DFT results

## Ca4Ni6MoO16 (Fmm2)
r2SCAN results
net magnetization: 0.00 Bohr magnetons per atom

## Sc6Co2In (Immm)
PBE results
net magnetization: 0.00 Bohr magnetons per atom

## NiAs-type CrAs (P63/mmc)
PBE results
net magnetization: 1.16 Bohr magnetons per atom
experiment: CrAs (zincblende, F-43m): saturation moment per atom 1.5 μB (film, 300 K, epitaxial on GaAs(001), field in plane, SQUID magnetometry)

## Ag2NiFeF7 (Imma)
r2SCAN results
net magnetization: 0.27 Bohr magnetons per atom
experiment: saturation moment per atom 0.191 μB (weberite type)

## Bi2FeAlO6 (R3), +2% biaxial strain in the (0001) plane
PBEsol results
remark: not the ground state
net magnetization: 0.50 Bohr magnetons per atom

## TiTaFe2 (Fm-3m)
r2SCAN results
remark: doubtful
net magnetization: 0.27 Bohr magnetons per atom

## Mn6AgZnN2 (P4/mmm)
PBEsol results
net magnetization: 0.97 Bohr magnetons per atom

## Mn2HgSn (Pmmm), +4.5% biaxial strain in the (100) plane, other dimensions held
PBE results
net magnetization: 0.00 Bohr magnetons per atom

## Nb2WCrN4 (Amm2), -2% biaxial strain in the (001) plane
PBE results
net magnetization: 0.18 Bohr magnetons per atom

## rutile VO2 (P42/mnm)
SCAN results
net magnetization: 0.33 Bohr magnetons per atom

## CoPt (Pm-3m)
r2SCAN results
net magnetization: 1.23 Bohr magnetons per atom
experiment: CoPt (L1_0, P4/mmm): saturation moment per atom 0.95 μB (sample only partially ordered, neutron diffraction)

## L12 Ni3Pd (Pm-3m)
PBEsol results
net magnetization: 0.59 Bohr magnetons per atom
experiment: Ni0.75Pd0.25 (alloy, Fm-3m): saturation moment per atom 0.59 μB

## FeCo2 (P-3m1)
MS2 results
net magnetization: 2.02 Bohr magnetons per atom

## CdCr4O9 (P4/n)
r2SCAN results
net magnetization: 0.57 Bohr magnetons per atom

## MnVSi2 (P21)
PBEsol results
net magnetization: 0.18 Bohr magnetons per atom

## PrBi2O4I (P4/mmm)
PBE+U results
net magnetization: 0.25 Bohr magnetons per atom

## FePtPdNi (Pmmm), -2% uniaxial strain along [001]
PBE results
net magnetization: 1.17 Bohr magnetons per atom

## ordered NaMnP0.5As0.5 (P4mm), spins alternating (001) planes
revPBE results
net magnetization: 0.00 Bohr magnetons per atom

## Fe3Co5 (Pmm2), +1.5% uniaxial strain along [001]
r2SCAN results
net magnetization: 2.25 Bohr magnetons per atom

## Sr5Cr3O10 (I4/mmm)
r2SCAN results
net magnetization: 0.06 Bohr magnetons per atom

## Sr3CrFeO6 (R-3c)
r2SCAN results
net magnetization: 0.18 Bohr magnetons per atom

## La2FeAlO6 (P4/mmm), at 5 GPa
BLYP results
remark: doubtful
net magnetization: 0.23 Bohr magnetons per atom

## V2TaCrC4 (C2/m)
PBEsol results
net magnetization: 0.15 Bohr magnetons per atom

## Fe2PtNi (P4/mmm)
PBEsol results
net magnetization: 1.60 Bohr magnetons per atom

## Cs2RbMn2F7 (I4/mmm)
PBE+U results
net magnetization: 0.00 Bohr magnetons per atom

## rokühnite (H4FeO2Cl2), +1% biaxial strain in the (010) plane
PBEsol+U results
net magnetization: 0.44 Bohr magnetons per atom
experiment: unstrained H4FeO2Cl2 (C2/m): saturation moment per atom 0.4722 μB (in a saturating field, 4 K, static-field magnetization)

## WV3Se7Te (P3m1)
LDA results
net magnetization: 0.16 Bohr magnetons per atom

## CrTiCN (Cm), +2.4% shear strain between [001] and [010]
PBE results
net magnetization: 0.00 Bohr magnetons per atom

## La2MnSnO6 (Fm-3m), at 10 GPa
r²SCAN+rVV10 results
net magnetization: 0.48 Bohr magnetons per atom

## EuGa4 (I4/mmm)
LAK results
net magnetization: 1.38 Bohr magnetons per atom
experiment: saturation moment per atom 1.4 μB (BaAl4-type tetragonal, single crystal, in a saturating field, 2 K, isothermal magnetisation)

## Sc2CoRuO6 (C2/m)
r2SCAN results
net magnetization: 0.47 Bohr magnetons per atom

## LiMn2O3 (C2/c), +3% biaxial strain in the (100) plane
r²SCAN+rVV10 results
remark: not the ground state
net magnetization: 1.50 Bohr magnetons per atom